| Formula | Symmetry | Case | Method | Remark | Result | experiment |
|---|---|---|---|---|---|---|
| γ-lithium thiophosphate | - | holes | r²SCAN + SOC | - | highest power factor over relaxation time (300 K) 8.7 ×10¹⁰ W/(m K² s); highest power factor over relaxation time (600 K) 17 ×10¹⁰ W/(m K² s); highest power factor over relaxation time (900 K) 21 ×10¹⁰ W/(m K² s) | - |
| Bi3AsS6 | Cmc21 | - | r²SCAN and r²SCAN+rVV10 | - | electronic permittivity 11.5; ionic permittivity 29.7; refractive index 3.38; birefringence 0.199; reflectance below the gap 0.296; electronic polarisability 47.4 Å³ per formula unit | - |
| Eu3As2S8 | R-3c | at 300 K | r²SCAN+rVV10 | - | median speed (heat carriers along the worst direction) 0.94 km/s; median lifetime (heat carriers along the worst direction) 1.6 ps | - |
| K2Ti4O9 (potassium tetratitanate) | C2/m | - | r2SCAN | - | energy above hull 0.0 meV/atom; cohesive energy 6.18 eV/atom; density 3.44 g/cm³ | - |
| powellite (calcium molybdate) | - | holes | r²SCAN + SOC | - | Seebeck coefficient at 900 K (doping 1e+18 per cm³) 850 μV/K; Seebeck coefficient at 900 K (doping 1e+19 per cm³) 652 μV/K; Seebeck coefficient at 900 K (doping 1e+20 per cm³) 453 μV/K; Seebeck coefficient at 900 K (doping 1e+21 per cm³) 256 μV/K | - |
| BaGeN2 | Cmce | at 600 K | r2SCAN | - | median free path (heat carriers) 5.4 nm; median speed (heat carriers) 2.4 km/s; median lifetime (heat carriers) 2.7 ps | - |
| GaGeTe | R-3m | - | r²SCAN and r²SCAN+rVV10 | - | highest polar longitudinal frequency 276 cm-1 | - |
| orthorhombic lanthanum tantalate | - | - | r2SCAN | - | electronic permittivity 4.69; ionic permittivity 43.1; refractive index 2.17; birefringence 0.066; reflectance below the gap 0.136; electronic polarisability 10.8 Å³ per formula unit | LaTaO4 (monoclinic P21/c): electronic permittivity 4.63 (ceramic, 300 K, infrared reflectivity fit) |
| AgMn2InSe4 | I-42m | - | r²SCAN+rVV10 | without LO-TO splitting | highest zone-center phonon 225 cm⁻¹ | - |
| SrNi2TeO6 | R3 | - | r²SCAN+U | - | mean phonon frequency (Sr) 149 cm-1; mean phonon frequency (Ni) 210 cm-1; mean phonon frequency (Te) 253 cm-1; mean phonon frequency (O) 447 cm-1 | - |
| BaAl2SiS6 | P1 | - | r2SCAN | - | volume 23.1 Å³ per atom | - |
| hexagonal LiZnSb | P63mc | - | r2SCAN | signs depend on the cell's orientation | Pockels coefficient (r33) 6.81 pm/V; Pockels coefficient (r13) -2.91 pm/V; Pockels coefficient (r51) -1.35 pm/V | - |